First-principles data

Formula  Space group  Functional  Remark  Bulk over shear modulus  Longitudinal sound speed [km/s]  Transverse sound speed [km/s]  Mean sound speed [km/s]  Debye temperature [K]  Minimum lattice thermal conductivity [W/(m K)]  measured
rhombohedral LaNi₂Ir  R-3m  DFT-r2SCAN  metallic, and in good metals electrons carry most of the heat  3.27  4.15  1.93  2.18  246  0.64  -
C2H6MnO6S  Fddd  r2SCAN+U+rVV10  -  2.14  5.07  2.72  3.03  434  1.4  -
NbCoNiRh  Pmmm  DFT-r2SCAN  metallic, and in good metals electrons carry most of the heat  1.88  6.32  3.53  3.92  498  1.4  -
tetragonal Sr₂Pt₄AlSi₃  P-4m2  DFT-r2SCAN  metallic, and in good metals electrons carry most of the heat  3.32  4.25  1.97  2.22  249  0.65  -
monoclinic K(H₂SeO₃)(HSeO₃)  P2₁/c  r2SCAN+rVV10  -  1.41  3.67  2.22  2.45  313  0.83  -
orthorhombic BaInSi  Imma  DFT-r2SCAN  metallic, and in good metals electrons carry most of the heat  1.33  4.02  2.46  2.72  264  0.53  -
monoclinic CaAl₂SiO₆  C2/c  DFT-r2SCAN  -  1.82  6.24  3.51  3.91  488  1.3  CaAl2SiO6 (alloy, C2/c): Debye temperature 820 K (calorimetric, T^3 law applied to the lowest-temperature adiabatic heat capacities)
cubic NbMnRuZn  F-43m  DFT-r2SCAN  metallic, and in good metals electrons carry most of the heat  2.85  5.27  2.58  2.89  353  0.97  -